With HSE06@PBE, we obtain for YNbO4 (P21) a calculated largest eigenvalue gap in the neighborhood of the Fermi level of 4.501 eV and a calculated energy gap between occupied and unoccupied states of 4.501 eV. As measured, YNbO4 (C2/c) has a band gap of 4.1 eV (powder, absorption edge and luminescence excitation).

Calculations on neutral Seᵢ in 2H-WSe₂ (P6₃/mmc) (supercell of 24 atoms) with r²SCAN+rVV10 yield a calculated largest eigenvalue gap in the neighborhood of the Fermi level of 0.533 eV and a calculated energy gap between occupied and unoccupied states of 0.533 eV. Experimentally, WSe2 (P63/mmc) has a band gap of 1.2 eV (n-type).

With revTPSS, we obtain for Li2TaPO6 (R3) a calculated largest eigenvalue gap in the neighborhood of the Fermi level of 3.835 eV and a calculated energy gap between occupied and unoccupied states of 3.835 eV.

With B3LYP, we obtain for a neutral Mg vacancy in MgMn3Te4 (P-4m2) (32-atom cell) a calculated largest eigenvalue gap in the neighborhood of the Fermi level of 1.998 eV, a calculated energy gap between occupied and unoccupied states of 0.857 eV, a total spin magnetic moment of the cell of 2 μ_B and a maximum local spin moment of 4.299 μ_B.

With HSE06@PBE, we obtain for GaB₂AsSb₂ (Cm) a calculated largest eigenvalue gap in the neighborhood of the Fermi level of 0.955 eV and a calculated energy gap between occupied and unoccupied states of 0.955 eV.

Calculations on In2Ga2AlAs5 (Cm) with HSE06@PBE yield a calculated largest eigenvalue gap in the neighborhood of the Fermi level of 0.952 eV and a calculated energy gap between occupied and unoccupied states of 0.952 eV.

Calculations on a neutral Se vacancy (site 1 of 4) in In3GaSe4 (P3m1) (32-atom cell) with DFT (LDA) yield a calculated largest eigenvalue gap in the neighborhood of the Fermi level of 0.336 eV and a calculated energy gap between occupied and unoccupied states of 0.336 eV.

With DFT-PBEsol, we obtain for neutral Vac_{O} (site 4 of 4) in ordered Hf₀.₂₅Zr₀.₅Ti₀.₂₅O₂ (Cmm2) (supercell of 24 atoms) a calculated largest eigenvalue gap in the neighborhood of the Fermi level of 2.251 eV and a calculated energy gap between occupied and unoccupied states of 0.266 eV.

Calculations on N_{O} in quartz (SiO₂) (P3₂21) (on 1 of 18 sublattice sites) with PBE+D3(BJ) yield a calculated largest eigenvalue gap in the neighborhood of the Fermi level of 3.879 eV and a calculated energy gap between occupied and unoccupied states of 0.971 eV. Measurements on undoped SiO2 (quartz, P3121) find a band gap of 9.0 eV (approximate).

Calculations on Mn₂Cd₃Te₅ (Cm) with PBE0 yield a calculated largest eigenvalue gap in the neighborhood of the Fermi level of 2.075 eV, a calculated energy gap between occupied and unoccupied states of 2.075 eV and a maximum local spin moment of 4.533 μ_B.

With DFT-HSE06, we obtain for a neutral In vacancy in YSc2InN4 (I-4m2) (32-atom cell) a calculated largest eigenvalue gap in the neighborhood of the Fermi level of 0.604 eV and a calculated energy gap between occupied and unoccupied states of 0.000 eV.

With HSEsol, we obtain for Bi_{Mg} in ordered Mg₀.₅Cd₀.₅Te (P3m1) (on 1 of 9 sublattice sites) a calculated largest eigenvalue gap in the neighborhood of the Fermi level of 1.713 eV, a calculated energy gap between occupied and unoccupied states of 0.000 eV and a maximum local spin moment of 0.033 μ_B.

Calculations on neutral Vac_{S} in 2H-WS₂ (supercell of 24 atoms) with r²SCAN+D3(BJ) yield a calculated largest eigenvalue gap in the neighborhood of the Fermi level of 0.506 eV and a calculated energy gap between occupied and unoccupied states of 0.506 eV. Experimentally, undoped WS2 (2H, P63/mmc) has a band gap of 1.35 eV (bulk).

With DFT-PBEsol, we obtain for ordered Sc₀.₅In₀.₅N (Pmm2) a calculated largest eigenvalue gap in the neighborhood of the Fermi level of 1.356 eV and a calculated energy gap between occupied and unoccupied states of 1.356 eV.

Calculations on Si_{P} in β-Li₃PO₄ (on 1 of 4 sublattice sites) with DFT-r2SCAN yield a calculated largest eigenvalue gap in the neighborhood of the Fermi level of 6.254 eV and a calculated energy gap between occupied and unoccupied states of 0.135 eV. When undoped Li3PO4 (Pnma) is measured, the optical gap is 8.16 eV (single crystal, 293 K, optical absorption edge at K = 100 cm-1).

With PBE+D2, we obtain for Al_{Si} (site 4 of 5) in ordered Ge₀.₅Si₂.₅N₄ (Pm) (doped with 20% aluminum) a calculated largest eigenvalue gap in the neighborhood of the Fermi level of 3.864 eV and a calculated energy gap between occupied and unoccupied states of 0.000 eV.

Calculations on Mo_{Al} (site 2 of 2) in ordered AlIn₀.₅Ga₀.₅O₃ (R3) (on 1 of 8 sublattice sites) with AM05 yield a calculated largest eigenvalue gap in the neighborhood of the Fermi level of 2.677 eV and a calculated energy gap between occupied and unoccupied states of 0.153 eV.

Calculations on Si substituting for Ga (site 2 of 4) in Ga4PAs3 (Cm) (12.5% Si) with DFT-PBE yield a calculated largest eigenvalue gap in the neighborhood of the Fermi level of 0.310 eV and a calculated energy gap between occupied and unoccupied states of 0.000 eV. Experimentally, Ga4PAs3 (alloy, F-43m) has a band gap of 1.72 eV (film, photoluminescence).

With DFT-HSE06, we obtain for Cd_{In} in a sheet of ordered In₀.₅Ga₀.₅O (doped with 25% cadmium) (remark: doubtful: differences from other cells or methods may come from unequal k-meshes, smearings or other settings) a calculated largest eigenvalue gap in the neighborhood of the Fermi level of 0.963 eV, a total spin magnetic moment of the cell of 0.500 μ_B and a maximum local spin moment of 0.162 μ_B.

With B3LYP, we obtain for ordered W₀.₇₅Mo₀.₂₅Se₁.₅Te₀.₅ (Pmm2) a calculated largest eigenvalue gap in the neighborhood of the Fermi level of 1.750 eV and a calculated energy gap between occupied and unoccupied states of 1.750 eV.

With HSEsol, we obtain for Ga_{Si} in beta-Si₃N₄ (P6₃/m) (on 1 of 12 sublattice sites) a calculated largest eigenvalue gap in the neighborhood of the Fermi level of 5.042 eV and a calculated energy gap between occupied and unoccupied states of 0.000 eV. As measured, undoped Si3N4 (amorphous) has a band gap of 5.0 eV (approximate value).

With PBE+D3, we obtain for SnSSe (P3̄m1) a calculated largest eigenvalue gap in the neighborhood of the Fermi level of 0.802 eV and a calculated energy gap between occupied and unoccupied states of 0.802 eV. Experiment gives SnSSe (alloy, P-3m1) a band gap of 1.59 eV (nanostructure, diffuse reflectance).

With DFT-HSE06, we obtain for a neutral Li interstitial in WMoSe2Te2 (P-6m2) (24-atom cell) (remark: doubtful: the step to a band edge, which was taken from another method's bands, may not hold here) a calculated largest eigenvalue gap in the neighborhood of the Fermi level of 0.878 eV and a calculated energy gap between occupied and unoccupied states of 0.000 eV.

With optB88-vdW, we obtain for a neutral As vacancy (site 4 of 4) in AlGaAs2 (Cm) (36-atom cell) a calculated largest eigenvalue gap in the neighborhood of the Fermi level of 0.446 eV and a calculated energy gap between occupied and unoccupied states of 0.000 eV.

With DFT-HSE06, we obtain for NiO₈ICl (R3) a calculated largest eigenvalue gap in the neighborhood of the Fermi level of 3.842 eV, a calculated energy gap between occupied and unoccupied states of 3.842 eV and a maximum local spin moment of 1.723 μ_B.

Calculations on a neutral Hf-on-Mg antisite (4-fold site) in Mg4HfZrO8 (C2/m) (28-atom cell) with vdW-DF2 yield a calculated largest eigenvalue gap in the neighborhood of the Fermi level of 3.700 eV and a calculated energy gap between occupied and unoccupied states of 0.204 eV.

With HSE06@PBE, we obtain for thortveitite-type Cd₂As₂O₇ a calculated largest eigenvalue gap in the neighborhood of the Fermi level of 3.216 eV and a calculated energy gap between occupied and unoccupied states of 3.216 eV.

Calculations on neutral Vac_{Pb} in TiSnPb₂O₆ (P4mm) (supercell of 40 atoms) with DFT-HSE06 yield a calculated largest eigenvalue gap in the neighborhood of the Fermi level of 2.327 eV and a calculated energy gap between occupied and unoccupied states of 1.059 eV.

Calculations on Cu_{Ni} in NiCsCl₃ (P6₃/mmc) (doped with 25% copper) with DFT-HSE06 (remark: doubtful) yield a calculated largest eigenvalue gap in the neighborhood of the Fermi level of 2.619 eV. As measured, undoped NiCsCl3 (P63/mmc) has an optical gap of 3.51 eV (powder, diffuse reflectance).

Calculations on MgH₄O₂Cl₂ (C2/m) with DFT-HSE06 yield a calculated largest eigenvalue gap in the neighborhood of the Fermi level of 6.820 eV and a calculated energy gap between occupied and unoccupied states of 6.820 eV.

Calculations on cotunnite (PbCl2) (Pnma) with DFT-PBEsol yield a calculated largest eigenvalue gap in the neighborhood of the Fermi level of 3.751 eV and a calculated energy gap between occupied and unoccupied states of 3.751 eV. In the lab, it shows a band gap of 4.86 eV (probably a direct gap, at an unstated temperature, from optical spectra, on microcrystals embedded in NaCl).

Calculations on BiSnSbTe₄ (R3m) with DFT-HSE06 yield a calculated largest eigenvalue gap in the neighborhood of the Fermi level of 0.499 eV and a calculated energy gap between occupied and unoccupied states of 0.499 eV.